* Au2TlRbS4 (space group P4/mnc): HSE formation energy -0.4 eV per atom
* Be2NiMn (space group F-43m): r²SCAN volume 10 Å³ per atom
* MnCl2 (space group Pbcn): r²SCAN+U volume 22 Å³ per atom
* Sb2SeS2 (space group P21): r²SCAN+rVV10 density 4.69 g/cm³, cohesive energy 3.15 eV/atom
* Cs6SrS4 (space group P63mc): r²SCAN density 3.66 g/cm³, cohesive energy 3.05 eV/atom
* V3KO5 (space group P21): r²SCAN+U net magnetic moment 0.0 μB per atom
* ordered Cd0.5Zn0.5S (space group Pna21): r²SCAN+rVV10 volume 22 Å³ per atom
* CrCsCl3 (space group C2/c): r²SCAN+rVV10 density 3.56 g/cm³, energy above competing phases -10 meV/atom, cohesive energy 3.58 eV/atom
* CuNa3C4 (space group R3m), start: r²SCAN: G0W0@r²SCAN least direct gap by G0W0 from r2SCAN 4.54 eV, excess of the least direct gap over the band gap by G0W0 from r2SCAN 0.10 eV
* Re3V3Si2B (space group P-62m): r²SCAN largest atomic moment 0.24 μB, magnetisation 0.06 T, size of the spin polarisation at Fermi level 43 %, lead of parallel spins over the best other order 1.7 meV per magnetic atom
* Rb2Sr(O2)2 (space group I-42d): HSE calculated band gap 4.1 eV
* AsClF4 (space group Pmmn): rev-vdW-DF2 calculated least direct gap 3.43 eV
* IrReHo2B4 (space group Pmn21): GGA-PBE volume 13 Å³ per atom
* full-Heusler VRu2Ge: r²SCAN volume 13 Å³ per atom
* LuSeF (space group P63/mmc): r²SCAN net magnetic moment 0.0 μB per atom
* CdBiO2Cl (space group P21/m): HSE calculated least direct gap 4.30 eV
* shandite-type Tl2Ni3S2: GGA-PBEsol calculated band gap 0.0 eV
* TiBa2O4 (space group Cmcm): r²SCAN calculated least direct gap 4.06 eV
* TaCuAg2Se4 (space group P-42m): r²SCAN+rVV10 density 6.08 g/cm³, energy above competing phases 8 meV/atom, cohesive energy 4.18 eV/atom
* MnGeTe3 (space group P-31m): r²SCAN density 5.61 g/cm³, energy above competing phases 2 meV/atom, cohesive energy 3.05 eV/atom, states at Fermi level 0.43 per eV per atom
* GeF4 (space group I41/amd): r²SCAN+rVV10 volume 15 Å³ per atom [measured: GeF4 (I-43m): volume = 16.50 Å³/atom (diffraction)]
* ReOCl3 (space group P2/m): r²SCAN net magnetic moment 0.0 μB per atom
* MnRbF4 (space group P21/c): GGA-PBE net magnetic moment 0.7 μB per atom
* Mo3Si2O13 (space group P1): r²SCAN volume 14 Å³ per atom